DFT results

We ran r²SCAN on Li₂MgMo₆CN₈ (R3m, no. 160) and found that its volume is 10 Å³ per atom. We ran r²SCAN on Th₃Ni₃Sb₄ (thorium nickel antimonide) (I4̄3d, no. 220) and found that its volume is 22 Å³ per atom. When CaO₂ (calcium oxide) (C2/c, no. 15) is calculated with HSE, the computed band gap is 5.3 eV. We ran r²SCAN on Mg₃MoO₂N₂ (P6₃/mmc, no. 194) and found that its volume is 9 Å³ per atom. When SrGe₅(P₂Se₆)₃ (Pc, no. 7) is calculated with HSE06, on the structure from r2SCAN+rVV10, of the electrons alone, at long wavelengths, the birefringence in HSE06 is 0.242 and the refractive index in HSE06 is 2.744. When CsRbTlAsTe₃ (P2₁3, no. 198) is calculated with HSE, the computed least direct gap is 1.94 eV. When the (113) intermetallic TiW₇ surface (P4/mmm, no. 123) is calculated with r²SCAN, the surface energy is 3.7 J/m². We ran an optimally tuned hybrid (PBE-based) on Ca₂Ga₃Si₃O₁₂F (P2₁/m, no. 11) and found that its tuned share of exact exchange at short range is 35.7 % and its spread of the Wannier function that it's tuned on is 0.93 Å². We ran r2SCAN+rVV10 on the (110) surface of Cs2PtTe2 (Immm) and found that its ionization energy is 3.0 eV. When the (110) face of FeSe₂ (iron selenide) (Pa3̄, no. 205) (spin-restricted) is calculated with r²SCAN, the surface energy is 1.2 J/m². We ran r²SCAN on NbRuB (Pmma) and found that its magnetic moment is 0.0 μB per atom. When orthorhombic BaSi₂ (Pnma, no. 62) is calculated with HSE, the volume is 29 Å³ per atom. In the lab, it shows a volume of 29.03 Å³/atom (diffraction). When PbLuCuSe₂S (Pnma, no. 62) is calculated with HSE, the computed least direct gap is 2.20 eV, the computed band gap with spin-orbit coupling is 1.55 eV, the density is 7.64 g/cm³ and the energy above competing phases is 25 meV/atom. We ran r2SCAN+rVV10 on YMoB₄ (yttrium molybdenum boride) (Pbam, no. 55) and found that its bulk modulus is 224 GPa. When ZnTeO₃ (Pbca, no. 61) is calculated with r2SCAN+rVV10, the density is 5.70 g/cm³, the energy above competing phases is 1 meV/atom and the cohesive energy is 3.92 eV/atom. As measured, ZnTeO3 (Pbca) has a density of 5.31 g/cm³ (experimental, not X-ray density). We ran r²SCAN on the (111) surface of bixbyite In2O3 (Ia-3) and found that its ionization energy is 6.4 eV. When In2O3 (Ia-3) is measured, the ionisation energy is 8.15 eV.